DFT results

[DFT (PBEsol)] ScPd3B [Pm-3m], on the lattice of LaPd3B: bulk modulus = 92 GPa
[DFT (PBEsol)] tetragonal MnCoGe [I4mm]: elastic constant C33 = 231.2 GPa, elastic constant C44 = 92.92 GPa, largest spin moment on one atom = 2.145 μB, orbital moment of the most magnetic element = 0.013 μB, transverse speed of sound in a polycrystal = 2.567 km/s, elastic Debye temperature = 378.7 K; vs experiment: MnCoGe (hexagonal Ni2In-type, P63/mmc): ordered moment = 2.4 μB (for Mn, NMR)
[DFT (PBEsol)] rhombohedral HfNb3O8 [R-3m], biaxial ε∥ = +2%, (0001) plane: density of states within about 0.4 eV of the Fermi level = 0.510 states/eV per atom, energy relative to the unstrained cell = 7.531 meV/atom, mean in-plane stress, positive in tension = 6.149 GPa
[PET-OMat-S (machine-learned potential)] TiPdNi4 [F-43m], -2.4% uniaxial strain along [001]: energy relative to the unstrained cell = 4.878 meV/atom, uniaxial stress, positive in tension = -5.328 GPa
[rVV10] triclinic C10H8BF2N2 [P-1]: shear modulus (Hill average) = 4.44 GPa, Young's modulus (Hill average) = 12.15 GPa, Poisson's ratio (Hill average) = 0.368
[PET-OMAD-S (machine-learned potential)] tetragonal Al5As4Sb [I-4]: energy of formation = -0.36 eV/atom
[HSE12] monoclinic Zr4AsSe5 [C2/m], biaxial ε∥ = +2.4%, (001) plane: density of states within about 0.2 eV of the Fermi level = 0.292 states/eV per atom, energy relative to the unstrained cell = 13.09 meV/atom, mean in-plane stress, positive in tension = 3.567 GPa
[r2SCAN meta-GGA] tetragonal Ta4Pd [I4/m]: lattice constant a = 7.176 Å, lattice constant c = 3.383 Å, density = 15.82 g/cm³, mean distance to the nearest neighbour = 2.815 Å
[WC] Cd2MgSe2Te [P3m1] (remark: doubtful: it includes the strain energy of another functional's geometry): energy of formation = -0.61 eV/atom
[MS2] cubic ZrRuFeSn [F-43m] (remark: doubtful: it includes the strain energy of another functional's geometry): energy of formation = -0.51 eV/atom
[HSE06 hybrid DFT] triclinic Li2ZnBr2I2 [P1], uniaxially strained by -1% along [010]: volume = 31.8 Å³/atom
[HSE06 hybrid DFT] trigonal W4S7Te [P3m1]: computed band gap = 0.62 eV
[HISS] trigonal Sr3As2 [P-3m1]: mean electron mass = 0.42 m_e
[PBEsol+D3(BJ)] tetragonal In5PSb4 [I-4], at 3 GPa (remark: doubtful: the result may owe much to the strain of another method's geometry): computed band gap = 0.00 eV
[optB88-vdW] antifluorite Li2Te: volume = 23.0 Å³/atom; vs experiment: volume = 22.93 Å³/atom (diffraction)
[r2SCAN meta-GGA] trigonal SnC8Si3 [P3m1]: density of states within about 0.4 eV of the Fermi level = 0.092 states/eV per atom
[DFT (PBEsol)] orthorhombic Nb3Pd4Si4 [Immm]: volume = 15.0 Å³/atom
[MS-B86bl] Cr2N [P42/mnm]: density of states within about 0.2 eV of the Fermi level = 1.122 states/eV per atom, energy relative to the P-31m structure = 69.29 meV/atom
[MACE-MPA-0 (machine-learned potential)] GdSn3 [Pm-3m] (remark: not the ground state): bulk modulus = 63 GPa
[r²SCAN+rVV10] hexagonal Zr2AlO [P6_3/mmc]: density of states within about 0.2 eV of the Fermi level = 0.567 states/eV per atom
[r²SCAN+rVV10] orthorhombic Cs4Au2PBi [Amm2]: volume = 38.5 Å³/atom
[SCAN] hexagonal FeZn2Al6 [P-62m]: density of states within about 0.2 eV of the Fermi level = 0.399 states/eV per atom
[r²SCAN-L] tetragonal Ir3Rh5 [P4/mmm]: density of states within about 0.2 eV of the Fermi level = 1.181 states/eV per atom
[r²SCAN+D3(BJ)] GeBr4 [C2/c], at 8 GPa: computed smallest direct gap = 3.074 eV
[TASK] rhombohedral Sr2CuO2I [R-3m], -2.4% biaxial (0001) strain at constant perpendicular cell length: computed band gap = 3.44 eV
[DFT-LDA] hexagonal BaRh3Sn2 [P6/mmm] (remark: doubtful: it includes the strain energy of another functional's geometry): energy of formation = -0.50 eV/atom
[HSE06 hybrid DFT] tetragonal NbGe2 [I4/mmm]: computed band gap = 0.00 eV; vs experiment: NbGe2 (phase not stated): band gap = 0 eV (metallic, no gap)
[AM05] Ge2HgS2Te [P-3m1], at 1.5 GPa: density of states within about 0.2 eV of the Fermi level = 0.102 states/eV per atom
[HSE06 hybrid DFT] monoclinic SrSnP2O8 [C2/m]: mean electron mass = 0.61 m_e
[OFR2] tetragonal Ni5SnP [P4/mmm]: computed band gap = 0.00 eV
[PBEsol+DMFT] Cu3AgPb2S4Se2 [P1]: largest lasting moment of a d shell in the paramagnet = 0.030 μB, largest instantaneous moment of a d shell = 0.438 μB, mass enhancement of the quasiparticles = 1.011
[r2SCAN meta-GGA] rhombohedral Ca4MgTe5 [R-3m], at 3 GPa: hole mass (harmonic mean over directions) = 0.369 m_e